PBEsol predicts that Na3LiH4Se4 in No. 1 (remark: without LO-TO splitting) has a highest optical phonon frequency at Γ of 2278 1/cm.
r2SCAN predicts that CuSiAsTe in No. 160 (remark: without LO-TO splitting) has a highest optical phonon frequency at Γ of 366 1/cm.
HSE06 gives Zr2PdSb3 (zirconium palladium antimonide) in No. 115 ((001) plane strained biaxially by +3%, remaining dimensions unchanged) (remark: without LO-TO splitting) a highest optical phonon frequency at Γ of 174 1/cm.
PBEsol gives the Ti-Ta-Al compound Ti2TaAl5 in No. 139 (remark: without LO-TO splitting) a highest optical phonon frequency at Γ of 341 1/cm.
r2SCAN gives Zn6Se5O in No. 6 (remark: without LO-TO splitting) a highest optical phonon frequency at Γ of 449 1/cm.
PBEsol predicts that Na2Cd2F4BrCl in No. 107 (remark: without LO-TO splitting) has a highest optical phonon frequency at Γ of 443 1/cm.
LDA predicts that PbSnSe2 (lead tin selenide) in No. 123 (+0.8% equibiaxial strain in (001)) (remark: without LO-TO splitting) has a highest optical phonon frequency at Γ of 107 1/cm.
rVV10 predicts that GaCl2Br in C2/m (at 3 GPa) (remark: without LO-TO splitting) has a highest optical phonon frequency at Γ of 418 1/cm.
Experiment gives SiC (3-layer polytype, F-43m) at ambient pressure a highest zone-centre phonon of 795 cm⁻¹ (Raman). GFN1-xTB (tight binding) predicts that SiC in No. 44 (4 GPa) (remark: without LO-TO splitting) has a highest optical phonon frequency at Γ of 856 1/cm.
PBEsol gives Fe3PtCo2 in Cmmm (remark: without LO-TO splitting) a highest optical phonon frequency at Γ of 284 1/cm.
PBEsol gives RbNaS (rubidium sodium sulfide) in No. 129 (uniaxially strained by +1% along [001]) (remark: without LO-TO splitting) a highest optical phonon frequency at Γ of 221 1/cm.
r2SCAN gives HfSn3S8 in R-3m (remark: without LO-TO splitting) a highest optical phonon frequency at Γ of 337 1/cm.
HISS gives Fr4Na4Te3Se in I4mm (+3% uniaxial strain along [110]) (remark: without LO-TO splitting) a highest optical phonon frequency at Γ of 183 1/cm.
r2SCAN+D3(BJ) predicts that Ca2AsPS6 in No. 146 (remark: without LO-TO splitting) has a highest optical phonon frequency at Γ of 573 1/cm.
Experimentally, unstrained MgTiO3 (R-3) has a highest zone-centre phonon of 714 cm⁻¹ (powder, 293 K, Raman spectroscopy). r2SCAN gives geikielite (MgTiO3) (+2% equibiaxial strain in (11-20)) (remark: without LO-TO splitting) a highest optical phonon frequency at Γ of 705 1/cm.
PBEsol predicts that Sc7AlN8 (scandium aluminum nitride) in No. 65 (remark: without LO-TO splitting) has a highest optical phonon frequency at Γ of 661 1/cm.
HSE06 gives the Sr-Ca-Ni-Zn compound SrCaNi2Zn in No. 44 (remark: without LO-TO splitting) a highest optical phonon frequency at Γ of 206 1/cm.
PBEsol predicts that AlB2-type HfB2 in P6/mmm (remark: without LO-TO splitting) has a highest optical phonon frequency at Γ of 827 1/cm.
r2SCAN+rVV10 predicts that Mo3SSe5 in No. 156 (remark: without LO-TO splitting) has a highest optical phonon frequency at Γ of 378 1/cm.
PBEsol gives Ca2VAsO7 in No. 8 (remark: without LO-TO splitting) a highest optical phonon frequency at Γ of 915 1/cm.
r2SCAN gives SrCaPb2O6 in Pmc21 (remark: without LO-TO splitting) a highest optical phonon frequency at Γ of 600 1/cm.
PET-OMAD-S (machine-learned potential) predicts that the Zr-Ta-Ru-Zn compound Zr2TaRu6Zn3 in No. 65 (remark: without LO-TO splitting) has a highest optical phonon frequency at Γ of 239 1/cm.
LDA predicts that PbMg3SeTe3 in No. 156 (remark: without LO-TO splitting) has a highest optical phonon frequency at Γ of 299 1/cm.
PBEsol predicts that Rb2MgCl4 in I4/mmm (remark: without LO-TO splitting) has a highest optical phonon frequency at Γ of 283 1/cm.
r2SCAN predicts that Ca4P2ClBr in No. 10 (in the unit cell of Sr4P2ClBr) (remark: without LO-TO splitting) has a highest optical phonon frequency at Γ of 261 1/cm.
PET-OMAD-S (machine-learned potential) gives the Hf-W compound Hf3W2 in No. 166 (in the unit cell of Ta3W2) (remark: without LO-TO splitting) a highest optical phonon frequency at Γ of 188 1/cm.
r2SCAN predicts that Al5N2P2Sb in R3m (on the lattice of Ga5N2P2Sb) (remark: without LO-TO splitting) has a highest optical phonon frequency at Γ of 713 1/cm.
r2SCAN gives Al3Ga3P4As2 in No. 156 (remark: without LO-TO splitting) a highest optical phonon frequency at Γ of 461 1/cm.
HSE06 predicts that the Cr-Ni compound CrNi in No. 123 (remark: without LO-TO splitting) has a highest optical phonon frequency at Γ of 321 1/cm.
When unstrained HfSiO4 (I41/amd) is measured, the highest zone-centre phonon is 1018 cm⁻¹ (Raman spectroscopy). r2SCAN predicts that zircon-type HfSiO4 (+2% equibiaxial strain in (100)) (remark: without LO-TO splitting) has a highest optical phonon frequency at Γ of 986 1/cm.
HISS predicts that PtGe (platinum germanide) in No. 198 (remark: without LO-TO splitting) has a highest optical phonon frequency at Γ of 198 1/cm.
r2SCAN gives CuSbN2 in No. 122 (remark: without LO-TO splitting) a highest optical phonon frequency at Γ of 637 1/cm.